Co₃In₂ (P3̄m1, no. 164) | PET-OMat-S (machine-learned potential) | cell volume per atom 16.1 Å³/atom
RhTi₂ (I4/mmm, no. 139) | BEEF-vdW | cell volume per atom 15.5 Å³/atom
zinc metasilicate ilmenite | GGA-PBEsol | electron effective mass m* 0.34 m₀
AsMnORh (Pmmn, no. 59), uudd state | r²SCAN | density of states N(E) averaged over approximately E_F ± 0.4 eV 0.331 states/eV per atom | largest atomic spin magnetic moment 4.165 Bohr magnetons | ΔE vs. the calculation with initially parallel spins 36.20 meV per Mn atom
HfKO₆TiY (F4̄3m, no. 216), in the unit cell of KLaHfTiO₆ | HSE (remark: doubtful) | directionally averaged hole effective mass (harmonic mean) 1.091 m₀
C₂Cr₂N₃Ti₃ (I4mm, no. 107), under 8 GPa | GGA-PBEsol | cell volume per atom 8.8 Å³/atom
Mg₄NiPtS₈ (C2/m, no. 12), under uniaxial strain of -1.6% in the [100] direction | LDA (remark: doubtful: the average over energy may be far from the value at the Fermi level itself, and can even change the other way) | density of states N(E) averaged over approximately E_F ± 0.4 eV 0.418 states/eV per atom
Al₅Cu₆Ta (Cmmm, no. 65) | GGA-PBEsol | lowest zone-centre optic mode frequency (negative when imaginary) 44.03 cm⁻¹
Au₅Ta (P6̄2m, no. 189) | r²SCAN | density of states N(E) averaged over approximately E_F ± 0.2 eV 0.351 states/eV per atom
AuSi2 (Pbca) | HSE | calculated E_g 0.00 eV
AgCuFe₂Pt₆ (Cm, no. 8) | GGA-PBEsol | net spin moment 0.77 μ_B/atom
AgCsRbSb (P2₁/m, no. 11) | MACE-MPA-0 (machine-learned potential) | bulk elastic modulus 15 GPa
D019 Fe3Ge (P63/mmc) | GGA-PBEsol | cell volume per atom 11.5 Å³/atom [experiment: volume 12.21 Å³/atom (diffraction)]
Rh3Zn2Sb (P-3m1), -2.4% uniaxial strain along [11-20], other dimensions held | GGA-PBEsol | density of states N(E) averaged over approximately E_F ± 0.2 eV 0.521 states/eV per atom | uniaxial stress (tension positive) -7.307 GPa
Pd8Si2Bi (C2/m) | r²SCAN | cell volume per atom 15.7 Å³/atom
CaO₆RuSr₂ (I4/m, no. 87), -1.6% equibiaxial strain in (001) | HSE | cell volume per atom 13.2 Å³/atom